Calculated properties

r2SCAN gives AgCuW10 (space group #71) an atomic volume of 15.8 Å^3/atom. r2SCAN predicts that Mg2TeO5 (space group #63) has an atomic volume of 12.2 Å^3/atom. SevenNet-0 (machine-learned potential) gives WLu6S12 (space group #148) a C44 of 28.29 GPa, a Poisson's ratio (Voigt–Reuss–Hill average) of 0.335, a v_L (polycrystal) of 3.960 km/s, a S-wave velocity of the polycrystalline material of 1.975 km/s and a Debye temperature from elastic constants of 234.3 K. HISS predicts that Ni2ReTi3 (space group #123) has an atomic volume of 13.8 Å^3/atom. MACE-MPA-0 (machine-learned potential) predicts that Sc3InO (space group Pm-3m) has a G_VRH of 60.65 GPa, a VRH-averaged elastic modulus E of 149.4 GPa, a C11 of 153.5 GPa, a C12 of 62.60 GPa, a C44 of 73.56 GPa and a Poisson's ratio (Voigt–Reuss–Hill average) of 0.232. EV93 predicts that SnSi5C6 (space group Pmm2) has a hole effective mass m_h* harmonically averaged over directions of 0.630 m0. HSE06 predicts that VCoSi (space group F-43m) has a minimum optical phonon frequency ω_min at the Γ point (imaginary modes negative) of 307.8 cm⁻¹. BEEF-vdW predicts that VNbMgO2F8 (space group #8) (+3.6% uniaxial strain along [100]) has an atomic volume of 16.2 Å^3/atom. r2SCAN predicts that 8H-ZnS (+1.6% biaxial strain in the (11-20) plane) (remark: without LO-TO splitting) has a maximum zone-center phonon frequency (no LO-TO splitting) of 333 cm⁻¹. When unstrained ZnS (F-43m) is measured, the highest zone-centre phonon is 278 cm⁻¹ (at 16 K, by Raman scattering). rev-vdW-DF2 predicts that PtSe2I6 (space group #2) has a bulk modulus K of 14 GPa. MACE-MPA-0+D3(BJ) (machine-learned potential) predicts that GaAlSi2O6 (space group #157) has a G_VRH of 74.34 GPa, a VRH-averaged elastic modulus E of 192.0 GPa, a frequency of the highest optical mode at Γ in the computed cell of 781.2 cm⁻¹, a mixing energy relative to GaSiO3 and AlSiO3 in the P-31m structure of -24.36 meV/atom, a Poisson's ratio (Voigt–Reuss–Hill average) of 0.291 and a v_L (polycrystal) of 8.351 km/s. r2SCAN predicts that W2BaO6 (space group #12) has an E_f of -2.55 eV/atom. OFR2 predicts that SnCuRuTi (space group #119) has an E_f of -0.25 eV/atom. PET-OMat-S (machine-learned potential) predicts that Co2LuLaSi2 (space group #74) (remark: doubtful: it relaxed to a cell whose proportions differ from the given one's by over 8%) has an E_f of -0.68 eV/atom. HSE12s+SOC predicts that HfNi2Si2 (space group I4/mmm) has an average DOS within approximately ±0.2 eV of the Fermi level of 0.331 states/eV per atom. HSE06 gives CaP (space group #187) a calculated minimum direct energy gap of 1.745 eV.